DFT results

With PET-MAD-S 1.6 (machine-learned potential), we obtain for YRu3Si2 in P6/mmm a volume per atom of 16 Å³ per atom.

With GGA-PBEsol, we obtain for Ca4BiSe2Cl in I4/mmm a volume per atom of 27 Å³ per atom.

Calculations on CdPb₃S₂Se₂ in R3m (-2.25% isotropic strain within the (11-20) plane) with r²SCAN yield a volume per atom of 26 Å³ per atom.

Calculations on carbon diselenide (CSe₂) in P4₂/mnm (under 3 GPa) with r2SCAN+D4 yield a volume per atom of 24 Å³ per atom.

With GGA-PBEsol, we obtain for MgSnSTe in Amm2 a volume per atom of 26 Å³ per atom.

Calculations on Ba₂SrRuO₆ (barium strontium ruthenium oxide) in Fm-3m with PET-OMat-S (machine-learned potential) yield a volume per atom of 16 Å³ per atom.

With PET-OMat-S (machine-learned potential), we obtain for HfTiMo2Si4 in Pmm2 (at 3 GPa) a volume per atom of 15 Å³ per atom.

With r²SCAN, we obtain for the V-Pd compound VPd₇ in Fm-3m a volume per atom of 15 Å³ per atom.

With r²SCAN, we obtain for the Co-Pt-Cu-Al compound CoPtCu₃Al₃ in P4mm a volume per atom of 13 Å³ per atom.

Calculations on scheelite-type yttrium vanadate (under 1.5 GPa) with CHGNet 0.3.0 (machine-learned potential) yield a volume per atom of 12 Å³ per atom. When YVO4 (I41/amd) at ambient pressure is measured, the volume is 13.28 Å³/atom (diffraction).

With r2SCAN+D3(BJ), we obtain for zinc monoselenide (ZnSe) in R-3m a volume per atom of 25 Å³ per atom. Measurements on ZnSe (F-43m) find a volume of 22.55 Å³/atom (diffraction).

With GGA-PBEsol, we obtain for the Fe-Co-Pt-Ni compound Fe₂CoPt₃Ni₂ in R3m a volume per atom of 13 Å³ per atom.

With MS1, we obtain for rocksalt vanadium(IV) carbide a volume per atom of 9 Å³ per atom. Measurements on it find a volume of 9.14 Å³/atom (diffraction).

Calculations on CaAgAs in P63mc with SCAN (remark: doubtful: this method may have relaxed the cell to another structure than the given one) yield a volume per atom of 22 Å³ per atom. In experiments on CaAgAs (P-62m), the volume is 21.32 Å³/atom (diffraction).

Calculations on CdSn2ZnO4 in Imm2 with SevenNet-l3i5+D3(BJ) (machine-learned potential) yield a volume per atom of 16 Å³ per atom.

Calculations on PtCo₄V₂GeSi₄ in I4mm (under 7.5 GPa) with PET-OMat-S (machine-learned potential) yield a volume per atom of 12 Å³ per atom.

Calculations on Pb₄SSe₂Te in R3m (R3m ordered phase, 30% dissimilar pairs) with GFN1-xTB (tight binding) yield a volume per atom of 26 Å³ per atom.

With r²SCAN, we obtain for PtCo5Ni4 in P3m1 a volume per atom of 11 Å³ per atom.

With r²SCAN, we obtain for IrGe (iridium germanide) in Pnma (under 9 GPa) a volume per atom of 15 Å³ per atom. Experimentally, IrGe (Pnma) at ambient pressure has a volume of 15.37 Å³/atom (diffraction).

With MACE-MPA-0 (machine-learned potential), we obtain for PdNi2B in Cmcm a volume per atom of 11 Å³ per atom.

Calculations on the Mo-Ru-Ni compound Mo₅Ru₃Ni₂ in Cm with HSE yield a volume per atom of 14 Å³ per atom.

With HSE, we obtain for Ba₂CaS₃ (barium calcium sulfide) in P-3m1 a volume per atom of 29 Å³ per atom.

Calculations on CrRuFeAl in F-43m with DFT-LDA yield a volume per atom of 12 Å³ per atom.

With N12, we obtain for Cu2CrGaO4 in P-3m1 (spins parallel) (remark: doubtful: the cell isn't fully relaxed) a volume per atom of 11 Å³ per atom.